First-principles data

With PBEsol+D3(BJ), we obtain for high-temperature hexagonal cesium trichlorocuprate(II) a DOS within ~0.2 eV of E_F of 0.839 states/eV per atom, a spin polarization P close to the Fermi level of -94.22 % and a largest atomic spin magnetic moment of 0.532 Bohr magnetons. Measurements on CsCuCl3 (hexagonal, P6122) find an ordered moment of 0.58 μB (for Cu, 4.2 K).
With GGA-PBE, we obtain for YZnSi (space group P-62m) a calculated band gap of 0.00 eV.
With GGA-PBEsol, we obtain for ScGaO₃ (space group #194) (uniaxial strain ε = -1% along [0001]) a V/N of 11.0 Å3/atom.
With GGA-PBEsol, we obtain for indium bismuthide (InBi) (space group #129) (uniaxial strain ε = -1.2% along [001]) (remark: doubtful) a DOS within ~0.2 eV of E_F of 0.299 states/eV per atom.
With HSE, we obtain for HgBrI (space group #115) a calculated band gap of 1.80 eV. When HgBrI (alloy, Cmc21) is measured, the band gap is 2.7 eV (approximate absorption edge from UV-vis diffuse reflectance).
With GGA-PBE, we obtain for yttrium niobate (YNbO₄) (space group #4) (uniaxial strain ε = +0.75% along [001]) a calculated band gap of 2.66 eV. In experiments on unstrained YNbO4 (C2/c), the optical gap is 4.4 eV (luminescence excitation spectrum).
With GGA-PBE, we obtain for GeSi3C3Sn (space group R3m) (remark: doubtful: it includes the strain energy of another functional's geometry) a ΔE_f of 0.39 eV/atom.
Calculations on Ni3Fe (space group I4/mmm) (+1.2% biaxial strain in the (001) plane) with CHGNet 0.3.0 (machine-learned potential) yield a strain energy per atom of 0.831 meV/atom and an average in-plane stress (σ_xx + σ_yy)/2 (tensile > 0) of 0.946 GPa.
With GGA-PBE, we obtain for B₃NPAs (space group #156) a ΔE_f of -0.01 eV/atom.
With PBE+D3(BJ), we obtain for antimony sulfide (Sb₂S₃) (space group #12) (remark: without LO-TO splitting) a highest phonon wavenumber at q = 0 (without LO–TO splitting) of 316 cm-1.
With GGA-PBE, we obtain for RuCuAl (space group F-43m) (+1.5% biaxial strain in the (111) plane) a calculated band gap of 0.00 eV.
With GGA-PBE, we obtain for ScIn₂GaN₄ (space group #156) (-1.2% (0001) biaxial strain) a V/N of 14.4 Å3/atom.
Calculations on rock-salt chromium mononitride (space group #225) with DFT-LDA (remark: not the ground state) yield a DOS within ~0.2 eV of E_F of 0.871 states/eV per atom, a mean magnitude of the group velocity on the Fermi surface of 3.370 10⁵ m/s and a largest atomic spin magnetic moment of 1.243 Bohr magnetons. Experimentally, it has an ordered moment of 2.4 μB (for Cr, in the orthorhombic phase below the Néel point, by neutron diffraction).
Calculations on TaWRh₆ (space group #123) with r²SCAN (remark: doubtful) yield a theoretical density of 14.24 g cm⁻³.
Calculations on ScBN₂ (space group #156) (at p = 4 GPa) with GGA-PBEsol yield a static relative permittivity of 25.5.
With SevenNet-0+D3(BJ) (machine-learned potential), we obtain for H₂CdO₂ (space group #8) a V/N of 10.0 Å3/atom. Experiment gives it a volume of 9.85 Å³/atom (diffraction).
Calculations on Cd₃HgTe₄ (space group #156) (-0.5% (0001) biaxial strain) with GGA-PBEsol yield a strain energy per atom of 0.503 meV/atom and an average in-plane stress (σ_xx + σ_yy)/2 (tensile > 0) of -0.376 GPa.
Calculations on Ga₃As₂Sb (space group #156) with GGA-PBEsol yield a cell length a of 4.113 Å, a cell parameter along the c axis of 10.08 Å, a theoretical density of 5.407 g cm⁻³ and an average nearest-neighbor distance of 2.479 Å.
With GGA-PBEsol, we obtain for L11 NiCu (at p = 4 GPa) an electronic density of states at the Fermi level N(E_F) of 0.764 states/eV per atom and a mean magnitude of the group velocity on the Fermi surface of 3.956 10⁵ m/s.
Calculations on SrAlGa (space group #187) with PET-OMat-S (machine-learned potential) yield a min. optical phonon freq. at Γ (imag. as negative) of 92.50 cm-1.
Calculations on CoNiPCl (space group P3m1) with revPBE (remark: doubtful) yield a DOS within ~0.2 eV of E_F of 0.389 states/eV per atom and a spin polarization P close to the Fermi level of -26.79 %.
With GGA-PBEsol, we obtain for ScCuOTe (space group #25) (+3% (001) biaxial strain) a longest Te bond length in the first coordination shell of 2.566 Å and a perpendicular strain ε_⊥ along the (001) normal of -2.799 %.
With GGA-PBE, we obtain for CaMgZnN₂ (space group #13) (constrained to the SrMgZnN₂ lattice) a harmonic average of the effective mass of holes over crystal directions of 0.325 m_0.
Calculations on Cs2TaNbO6 (space group P4/mmm) with RPBE (remark: without LO-TO splitting) yield a highest phonon wavenumber at q = 0 (without LO–TO splitting) of 615 cm-1.